{"formula": "SnSrTi2O6", "sg": "Amm2", "xc": "MACE-MPA-0 (machine-learned potential)", "remark": "without LO-TO splitting", "top zone-centre optical mode [cm^-1]": 788}
{"formula": "ZrCd2", "sg": "Fd-3m", "xc": "DFT-PBEsol", "remark": "without LO-TO splitting", "top zone-centre optical mode [cm^-1]": 252}
{"formula": "indium(III) antimonide", "sg": "Pa-3", "xc": "DFT-PBEsol", "remark": "without LO-TO splitting", "top zone-centre optical mode [cm^-1]": 168, "observed": "InSb (zincblende, F-43m): highest zone-centre phonon 179.6 cm⁻¹ (300 K, polarized micro-Raman)"}
{"formula": "C15 ScAl2", "sg": "Fd-3m", "case": "(001) biaxial strain, ε∥ = +4.5%, ε⊥ = 0", "xc": "DFT-PBEsol", "remark": "without LO-TO splitting", "top zone-centre optical mode [cm^-1]": 412}
{"formula": "tetradymite-type Sb2SeTe2", "case": "(0001) biaxial strain, ε∥ = +1.6%, ε⊥ = 0", "xc": "PET-OMAD-S+D3(BJ) (machine-learned potential)", "remark": "without LO-TO splitting", "top zone-centre optical mode [cm^-1]": 168, "observed": "unstrained Sb2SeTe2 (rhombohedral tetradymite-type, R-3m): highest zone-centre phonon 168 cm⁻¹ (300 K, polarised micro-Raman)"}
{"formula": "CV2", "sg": "P-3m1", "case": "(0001)-plane biaxial strain: +1.5%", "xc": "DFT-r2SCAN", "remark": "without LO-TO splitting", "top zone-centre optical mode [cm^-1]": 663}
{"formula": "ordered Mg0.5Cd0.5Te", "sg": "P4/mmm", "case": "[001] axis strained uniaxially by -1.5%", "xc": "PET-OMAD-S (machine-learned potential)", "remark": "without LO-TO splitting", "top zone-centre optical mode [cm^-1]": 187}
{"formula": "fluorite-type cobalt disilicide", "sg": "Fm-3m", "case": "(001)-plane biaxial strain: -3%", "xc": "AM05", "remark": "without LO-TO splitting", "top zone-centre optical mode [cm^-1]": 398}
{"formula": "InLiO", "sg": "P4/mmm", "xc": "PET-MAD-S 1.6 (machine-learned potential)", "remark": "without LO-TO splitting", "top zone-centre optical mode [cm^-1]": 364}
{"formula": "Zr3NbO8", "sg": "Pmm2", "xc": "MACE-MPA-0 (machine-learned potential)", "remark": "without LO-TO splitting", "top zone-centre optical mode [cm^-1]": 650}
{"formula": "Zr4H5", "sg": "P-42m", "xc": "PET-OMat-S (machine-learned potential)", "remark": "without LO-TO splitting", "top zone-centre optical mode [cm^-1]": 1264}
{"formula": "WMo3N4", "sg": "C2/m", "xc": "PET-OMAD-S (machine-learned potential)", "remark": "without LO-TO splitting", "top zone-centre optical mode [cm^-1]": 629}
{"formula": "Pd5NiGe3", "sg": "Amm2", "xc": "MACE-MPA-0 (machine-learned potential)", "remark": "without LO-TO splitting", "top zone-centre optical mode [cm^-1]": 245}
{"formula": "NaLiBr2", "sg": "P4/mmm", "xc": "DFT (LDA)", "remark": "without LO-TO splitting", "top zone-centre optical mode [cm^-1]": 206}
{"formula": "1T-SnSe2", "sg": "P-3m1", "xc": "r²SCAN+rVV10", "remark": "without LO-TO splitting", "top zone-centre optical mode [cm^-1]": 248}
{"formula": "CsPbCl3", "sg": "R3m", "case": "-0.5% biaxial strain in the (0001) plane", "xc": "SevenNet-l3i5 (machine-learned potential)", "remark": "doubtful; without LO-TO splitting", "top zone-centre optical mode [cm^-1]": 118}